compound  symmetry  case  method  remark  volume per atom [Å³ per atom]  experiment
cubic TiBa$_3$O$_5$  P-43m, No. 215  -  OFR2  -  19.1  -
tetragonal IrMnCaGe$_2$  I-4m2, No. 119  -  SevenNet-l3i5 (machine-learned potential)  -  18.1  -
monoclinic Mn$_6$PdFe$_2$  C2/m, No. 12  under biaxial strain of +1.6% in the (001) plane  DFT (PBEsol)  not the ground state; doubtful  11.2  -
tetragonal TaNTe  P4/nmm, No. 129  -  DFT-LDA  -  17.8  -
monoclinic In$_2$ScSiS$_2$  C2/c, No. 15  under an applied pressure of 2 GPa  PET-OMat-S (machine-learned potential)  -  21.6  -
monoclinic ordered Sn$_2$Ge$_{0.5}$Si$_{0.5}$C  Pm, No. 6  -  r2SCAN meta-GGA  -  22.5  -
Ga2Al2PSb3  C2  -  vdW-DF2  -  30.0  -
Zr4AuIn3  P4/mmm  -  r2SCAN meta-GGA  -  21.3  -
monoclinic MgBaAsO$_4$F  C2/c, No. 15  -  SevenNet-0 (machine-learned potential)  -  14.8  -
3C-silicon carbide  F-43m, No. 216  -  MACE-MPA-0 (machine-learned potential)  -  10.6  volume 10.35 Å³/atom (diffraction)
hexagonal ordered In$_{0.5}$Sc$_{0.5}$N  P-6m2, No. 187  -  DFT (PBEsol)  -  13.9  -
Ni5GaP  P4/mmm  +1% biaxial strain in the (100) plane  HSE03  -  11.4  -
monoclinic LaCaSrBaTe$_4$  P2/m, No. 10  -  HISS  -  36.3  -
tetragonal SnV$_2$  I4/mmm, No. 139  -  r2SCAN meta-GGA  -  15.7  -
CrN  I4/mmm  +1% biaxial strain in the (110) plane  r2SCAN meta-GGA  -  9.2  unstrained CrN (Fm-3m): volume 8.92 Å³/atom (diffraction)
tetragonal AuNb  P4/mmm, No. 123  -  HISS  -  17.2  -
TaCr4Al3  P4/mmm  -  PET-OMat-S (machine-learned potential)  -  14.3  -
tetragonal CuZn$_7$O$_8$  P4/mmm, No. 123  -  DFT (PBEsol)  -  9.6  -
hexagonal Mn$_3$Ge  P6$_3$/mmc, No. 194  uniaxial strain ∥ [0001]: +0.75%  DFT (PBEsol)  -  11.5  -
GeI3  R-3  at 8 GPa  HSE06+D3  -  30.4  -
Y2AuMg  Fm-3m  -  DFT (PBEsol)  -  23.8  -
tetragonal Mo$_5$VTa$_2$  I4/mmm, No. 139  -  DFT (PBEsol)  -  15.5  -
monoclinic SnCdAg$_2$Se$_3$Te  Cm, No. 8  -  DFT-LDA  -  28.1  -
orthorhombic SiSe2  Ibam  -1.5% biaxial strain in the (001) plane  rev-vdW-DF2  -  26.8  unstrained SiSe2 (Ibam): volume 28.28 Å³/atom (diffraction)